## Al2AsSb in P-4m2, +3% biaxial strain in the (001) plane
GGA-PBEsol results
length of lattice vector a: 4.311 Å
lattice parameter c: 5.733 Å
ρ_calc: 3.906 g/cm^3
mean nearest-neighbour distance: 2.560 Å
distance from antimony to the closest atom in its first coordination shell: 2.650 Å
longest Sb bond length in the first coordination shell: 2.650 Å

## matlockite-type SrFCl
GGA-PBEsol results
lowest optical phonon frequency at Γ (imaginary shown as negative): 106.0 cm^-1

## TaSiCSn in P3m1, No. 156
PET-MAD-S 1.6 (machine-learned potential) results
lowest optical phonon frequency at Γ (imaginary shown as negative): -36.26 cm^-1

## Al3B5As8 in Pm, No. 6
vdW-DF-cx results
density of states within about 0.4 eV of the Fermi energy: 0.201 states/eV per atom

## rock-salt magnesium monosulfide in Fm-3m, No. 225, +2% isotropic strain within the (001) plane
WC results
electron band mass: 0.35 m_0

## dimagnesium titanate (Mg2TiO4) in Fd-3m, No. 227, cell parameters taken from Mg2SiO4
PBEsol+D3(BJ) results
remark: without LO-TO splitting
top zone-centre optical mode: 878 cm^-1
experiment: unstrained Mg2TiO4 (alloy, Fd-3m): highest zone-centre phonon = 728 cm⁻¹ (Raman spectroscopy)

## CuP2 in P21/c, +2.4% uniaxial strain along [010]
LDA results
remark: doubtful
directional harmonic mean hole mass ⟨1/mh*⟩⁻¹: 0.415 m_0

## Zn2NBr in P3m1
PBE+D3(BJ) results
modulus of rigidity (Hill average): 16.27 GPa
E_Hill: 43.90 GPa
elastic modulus C11: 133.4 GPa
elastic modulus C12: 55.75 GPa
elastic modulus C13: 13.21 GPa
elastic modulus C33: 58.53 GPa

## RuNi3Si8 in Cmmm, No. 65, +0.5% isotropic strain within the (001) plane
GGA-PBEsol results
longest Ru bond length in the first coordination shell: 2.403 Å
lattice strain perpendicular to the (001) planes: -0.465 %

## TaW in P2/m, +1% uniaxial strain along [100], other dimensions held
EAM (force field) results
energy difference ΔE with respect to the unstrained lattice: 2.076 meV per atom
uniaxial stress (+ tensile, − compressive): 3.895 GPa

## chalcopyrite magnesium silicon nitride, under uniaxial strain of +3% in the [110] direction
GGA-PBE results
energy difference ΔE with respect to the unstrained lattice: 5.306 meV per atom
uniaxial stress (+ tensile, − compressive): 4.998 GPa

## CoPtNi6 in Pmm2
GGA-PBEsol results
average volume per atom: 11.1 Å³ per atom